Calculated properties

HgMo₂Te₄ in P3̄m1, No. 164; r2SCAN+rVV10; calculated band gap: 0.89 eV
LuTaO₄ in P2/c, No. 13; HSE06; calculated band gap: 6.03 eV
Ge₃Se₅F₂ in P2₁, No. 4; HSE06+D3; calculated band gap: 2.29 eV
SrMgSbF in R3̄m, No. 166; HSE06; calculated band gap: 1.97 eV
Ho2V2O7 in Fd-3m; HSE06 (remark: 4f levels left out); calculated band gap: 2.02 eV
K₃CuTe₂ in R3̄c, No. 167; HSE06; calculated band gap: 2.81 eV
ordered CsMg₀.₇Zn₀.₃As in C222, No. 21; r²SCAN; calculated band gap: 1.28 eV
Y₄ZrNi₂₅ in Cmmm, No. 65; r²SCAN; calculated band gap: 0.00 eV
BeHgGe₂As₄ in I4̄, No. 82; G0W0 with spin-orbit coupling; calculated band gap: 0.79 eV
LiCa₇Mg₁₆F₄₈ in P2, No. 3; r2SCAN0; calculated band gap: 4.69 eV
Nb₃NiIr₄ in I4/mmm, No. 139; BEEF-vdW; calculated band gap: 0.00 eV
ordered MgSe₀.₅S₀.₅ in R3̄m, No. 166, start: r²SCAN; GW (G0W0 from r2SCAN); calculated band gap: 3.88 eV
Cs2LiScAs2 in P-4m2; HSE06; calculated band gap: 2.06 eV
BaNb₂O₆ in P3̄, No. 147; HSE06; calculated band gap: 5.42 eV; vs experiment: BaNb2O6 (C2221): band gap = 3.84 eV (powder, diffuse reflectance)
MnInGa₂O₆ in P1̄, No. 2; HSE06; calculated band gap: 3.03 eV
TlInWO₆ in P321, No. 150; HSE06; calculated band gap: 3.29 eV
PdPtSe₂ in P4₂/m, No. 84; HSE06; calculated band gap: 0.56 eV
CsHf₄O₇N in C2/c, No. 15; HSE06; calculated band gap: 5.31 eV
Al(NH₃)PO₄ in P3, No. 143; HSE06; calculated band gap: 7.03 eV
tetragonal BaO₂; PBE0; calculated band gap: 4.48 eV
ScTa5O14 in C2; HSE06; calculated band gap: 4.35 eV
NaGdI₄ in P2/c, No. 13; HSE06; calculated band gap: 3.89 eV
Ta₂Te₂O₁₁ in Imm2, No. 44; HSE06; calculated band gap: 4.11 eV
LaBiGa₂O₆ in Cmc2₁, No. 36; DD-RSH-CAM with spin-orbit coupling; calculated band gap: 4.57 eV
Sr₁₁GdBi₁₁Cu₁₂MgS₃₆ in Pm, No. 6; HSE06; calculated band gap: 2.23 eV
Mg₃₁Zn₈RuO₄₀ in P4/m, No. 83; r²SCAN; calculated band gap: 0.91 eV
SnO(SO₄) in Pnma, No. 62; HSE06; calculated band gap: 4.44 eV
Ge₉Se₁₆F₄ in I4̄, No. 82; HSE06; calculated band gap: 2.61 eV
Ti4Co4SnSb3H in Cm; r²SCAN; calculated band gap: 0.96 eV
RhCuGa₂ in Cmme, No. 67; r2SCAN+rVV10; calculated band gap: 0.00 eV
orthorhombic Y₂TiO₅ in Pnma, No. 62; an optimally tuned hybrid with spin-orbit coupling; calculated band gap: 6.12 eV
Li₄Ca₄Si₂S₅ in P3̄m1, No. 164; HSE06; calculated band gap: 1.45 eV